DFT results

Crystal, Symmetry, Case, observed, Theory, Calculated min. direct gap [eV]
zinc-blende CSi, -, "(110) face, d_slab = 6.2 Å, hydrogen termination", "bulk CSi (3C, F-43m): smallest direct gap = 6.0 eV (298 K)", HSE06, 3.448
trigonal ordered Al0.5Ga0.5N, #156, "(11-20) face, 7.9 Å thick layer", -, PBE0@PBE, 4.142
PbSnSTe, R3m, "(11-20) surface, 4.3 Å film", -, HSE06, 1.875
tetragonal AgIO4, #121, "(100) face, 7.8 Å thick layer", -, RPBE, 0.466
hexagonal SeZn, -, "(10-10) face, 6.9 Å thick layer", "bulk SeZn (wurtzite, P63mc): band gap = 2.8 eV", HSE06@PBE, 2.862
rhombohedral ordered AlP0.25As0.25Sb0.5, #160, "(11-20) face, 10.5 Å thick layer", -, PBE, 0.946
α-cristobalite GeO2, -, -, "GeO2 (rutile, P42/mnm): band gap = 4.68 eV (10 K, optical absorption)", HSE06@PBE, 5.079
hexagonal diamond Si, P63/mmc, "(0001) surface, 6.4 Å film, hydrogen-capped", "bulk Si (diamond, Fd-3m): smallest direct gap = 3.45 eV (single crystal, onset of direct transitions)", HSE06@PBE, 2.389
orthorhombic As2Ga3Sb, #44, "(010) face, 18.8 Å thick layer", -, PBE, 0.377
antifluorite Li2S, -, "(111) face, 16.5 Å thick layer", -, PW91, 3.666
InGaN2, Cm, "(010) surface, 5.0 Å film", "In0.5Ga0.5N (alloy, wurtzite, P63mc): band gap = 1.75 eV (film, 295 K, optical absorption)", PBEsol, 0.635
monoclinic Cd3SSeTe, #8, "(010) face, 4.3 Å thick layer", -, PBEsol, 2.020